Sr2CaMgF8 [I4/mmm, tetragonal] by SevenNet-0 (machine-learned potential) => mean atomic volume 14.4 Å³ per atom
K2MgMnF6 [C2/m, monoclinic] by PBE => mean atomic volume 14.4 Å³ per atom
GdYAl2O6 [R32, rhombohedral] by PBE => mean atomic volume 10.5 Å³ per atom
hcp silver by EAM (force field) => mean atomic volume 17.1 Å³ per atom; vs measured: volume 17.81 Å³/atom (diffraction)
SrGa2Al2 [Imm2, orthorhombic] by PET-OMAD-S (machine-learned potential) => mean atomic volume 20.9 Å³ per atom
wurtzite copper(I) iodide [P63mc, hexagonal] by PBEsol => mean atomic volume 26.6 Å³ per atom; vs measured: volume 28.51 Å³/atom (diffraction)
NiPd3 [Pm-3m] by MEAM (force field) => mean atomic volume 14.0 Å³ per atom
HfNiGeSi [P21/m, monoclinic] by PBEsol => mean atomic volume 16.2 Å³ per atom
CeCuBi [F-43m] by MACE-MPA-0 (machine-learned potential) => mean atomic volume 25.5 Å³ per atom
chalcopyrite cadmium tin arsenide by PBE => mean atomic volume 29.8 Å³ per atom
PdNiGe [P4/nmm, tetragonal] by SevenNet-l3i5 (machine-learned potential) => mean atomic volume 13.9 Å³ per atom
BaAl2Si2 [Pnma, orthorhombic] by PBE => mean atomic volume 23.6 Å³ per atom; vs measured: volume 23.16 Å³/atom (298 K, diffraction)